Calculated properties

Sn3Ge3Se5Te in P4mm, +1.6% isotropic strain within the (001) plane / r2SCANh / calculated smallest direct gap 0.806 eV
GaAlS2Te in Pmm2, sheared by +4.5% between the [100] and [001] axes / r2SCAN meta-GGA / calculated smallest direct gap 2.704 eV
TiCs2Br4I2 in C2/m, at the lattice parameters of Rb2TiBr4I2 / HSE06 hybrid DFT / calculated smallest direct gap 2.337 eV
SnMg2SiN4 in I-4, -2% [001] uniaxial strain / HSE06@PBE / calculated smallest direct gap 3.733 eV
MoO3 in Cmcm, -0.5% [010] uniaxial strain / HSE06 hybrid DFT / calculated smallest direct gap 1.922 eV [experiment: MoO3 (orthorhombic alpha-MoO3, Pnma): smallest direct gap 3.2 eV (nanostructure, diffuse reflectance spectroscopy)]
ZnSiP2 in Pna21, -0.75% [100] uniaxial strain / HSE06 hybrid DFT / calculated smallest direct gap 2.171 eV / median energy of the optical transitions 5.533 eV / energy relative to the unstrained cell 0.546 meV/atom / uniaxial stress, positive in tension -1.136 GPa [experiment: unstrained ZnSiP2 (chalcopyrite, I-42d): smallest direct gap 2.96 eV (298 K, at Gamma)]
C4H20B4Cl2N2O6 in P-1, at p = 0.5 GPa / HSEsol / calculated smallest direct gap 5.346 eV
SnZr4S10 in C2/m / HSE06+D3(BJ) / calculated smallest direct gap 1.776 eV
Ag2CaBaTe2F2 in P4mm / HSE06 hybrid DFT / calculated smallest direct gap 2.181 eV
Al5GaP5As in P3m1 / DFT (PBEsol) / calculated smallest direct gap 1.718 eV
BeLi2SiTe4 in P1 / DFT-LDA / calculated smallest direct gap 0.608 eV
β-tetrathiafulvalene (C6H4S4), at p = 4.5 GPa / DFT-LDA / calculated smallest direct gap 1.198 eV
InAl3AsSb3 in Amm2 / PBEsol+D3(BJ) / calculated smallest direct gap 0.372 eV
2H-AlAgO2, sheared by +6.75% between the [0001] and [11-20] axes / r2SCAN0 / calculated smallest direct gap 5.297 eV
Hf2Al2O7 in C2/m / AM05+U / calculated smallest direct gap 3.728 eV
Hg3PbSSe3 in P3m1, -3% isotropic strain within the (0001) plane / vdW-DF (remark: doubtful: the gap is so narrow that the bands may be crossed or inverted) / calculated smallest direct gap 0.120 eV
high-temperature BaSiO3, +2.4% (001) biaxial strain, out-of-plane dimension fixed / SCAN0 / calculated smallest direct gap 7.226 eV / median energy of the optical transitions 14.15 eV
C4H6O2Se2 in P-1, at the lattice parameters of C4H6O2S2 / HSE06+D3(BJ) / calculated smallest direct gap 2.748 eV
CI4 in I-42m / PBEsol+D3(BJ) / calculated smallest direct gap 0.619 eV
Cd3MgSeTe3 in Cm / HSE06 hybrid DFT / calculated smallest direct gap 1.617 eV
MgSnPbTe3 in Imm2 / DFT (PBEsol) (remark: doubtful: the gap is so narrow that the bands may be crossed or inverted) / calculated smallest direct gap 1.008 eV
AuCu3S2 in R32 / vdW-DF / calculated smallest direct gap 1.609 eV
Li8SnGeO8 in Amm2 / mBJ / calculated smallest direct gap 5.190 eV
AlCuBaF6 in P312, at p = 1.5 GPa / DSH / calculated smallest direct gap 7.515 eV
Ga2BaB2O7 in Cmcm, -4.5% (001) biaxial strain, out-of-plane dimension fixed / HSE06 hybrid DFT / calculated smallest direct gap 6.361 eV / energy relative to the unstrained cell 45.41 meV/atom / mean in-plane stress, positive in tension -13.87 GPa
Cu2PbBaSe2F2 in P4mm / MS-PBEl / calculated smallest direct gap 1.373 eV
GaBN2 in Aem2, at p = 4 GPa / GW (G0W0@PBE) / calculated smallest direct gap 4.340 eV
C20H10N2 in P-1 / TASK / calculated smallest direct gap 1.169 eV
BiGaRbH in P3m1 / HSEsol / calculated smallest direct gap 0.393 eV / hole mass (harmonic mean over directions) 0.053 m_e
In2S3 in R-3c, +1.5% uniaxial strain along [0001], other dimensions held / r2SCAN meta-GGA / calculated smallest direct gap 1.092 eV [experiment: unstrained In2S3 (β, I41/amd): smallest direct gap 2.03 eV (300 K, optical)]
CuNa2SbS4 in I-42m / rMS-RPBEl / calculated smallest direct gap 1.002 eV
CuNb13O33 in C2/m, +4.5% biaxial strain in the (100) plane, other dimensions held / HSE06 hybrid DFT / calculated smallest direct gap 2.381 eV / energy relative to the unstrained cell 58.84 meV/atom / mean in-plane stress, positive in tension 12.57 GPa